Computed values

YBr3Cl6 (R-3) | r²SCAN+rVV10 | theoretical minimum direct energy gap 2.67 eV
rhombohedral BaLuO₆PbTa (R3, no. 146) | HSE | theoretical minimum direct energy gap 5.19 eV
trigonal Cl₆Li₂Te (P-31m, no. 162) | HSE | theoretical minimum direct energy gap 3.43 eV
hexagonal AgBaCl₆La (P-6, no. 174) | r²SCAN | theoretical minimum direct energy gap 3.98 eV
half-Heusler FeSbTa | HSE | theoretical minimum direct energy gap 2.42 eV
cubic AsBa₂LuO₆ (Fm-3m, no. 225) | HSE | theoretical minimum direct energy gap 5.14 eV | theoretical density 7.70 g cm⁻³ | energy above the convex hull of competing phases 75 meV/atom
rhombohedral F₆Li₃Tl (R3, no. 146) | HSE | theoretical minimum direct energy gap 5.30 eV
monoclinic ordered Sn₀.₅Ge₀.₅F₂ (P2₁, no. 4) | rev-vdW-DF2 | theoretical minimum direct energy gap 3.76 eV
monoclinic silver(II) oxide | HSE | theoretical minimum direct energy gap 1.09 eV
rhombohedral potassium hydrosulfide (KSH) (R3m, no. 160) | HSE | theoretical minimum direct energy gap 4.50 eV
Li2GeF6 (P-31m) | r²SCAN | theoretical minimum direct energy gap 7.41 eV
tetragonal Br₅CsPb₂ | HSE06+D3 | theoretical minimum direct energy gap 4.09 eV | theoretical density 6.02 g cm⁻³ | energy above the convex hull of competing phases -12 meV/atom
rhombohedral Ag₃As₂Cs₃ (R-3m, no. 166) | HSE | theoretical minimum direct energy gap 2.11 eV
monoclinic BeNaP (C2/m, no. 12) | HSE | theoretical minimum direct energy gap 2.50 eV | theoretical density 1.87 g cm⁻³ | energy above the convex hull of competing phases 107 meV/atom
tetragonal O₄RaSe (I4₁/a, no. 88) | GGA-PBEsol | theoretical minimum direct energy gap 3.74 eV
cubic AgI₄Tl₃ (I-43m, no. 217) | HSE | theoretical minimum direct energy gap 2.37 eV
tetragonal Br₃InK₂ (I4/mmm, no. 139) | HSE | theoretical minimum direct energy gap 2.57 eV
rhombohedral AlBe₂F₇ (R-3, no. 148) | HSE | theoretical minimum direct energy gap 10.71 eV
trigonal CsCu₃S₂ (P-3m1, no. 164) | HSE | theoretical minimum direct energy gap 2.88 eV
double perovskite AgAuCl₆Cs₂ (I4/mmm, no. 139) | HSE | theoretical minimum direct energy gap 1.13 eV
monoclinic Cs₄Se₁₄Zr₃ (C2/c, no. 15) | HSE | theoretical minimum direct energy gap 2.30 eV
orthorhombic CCaCsF₄LuN₂ (Pnma, no. 62) | HSE | theoretical minimum direct energy gap 5.30 eV
RbNbOCl4 (C2) | HSE | theoretical minimum direct energy gap 3.76 eV
tetragonal Au₂BaS₂ (I4₁/amd, no. 141) | HSE | theoretical minimum direct energy gap 2.49 eV [measured: band gap = 2.49 eV]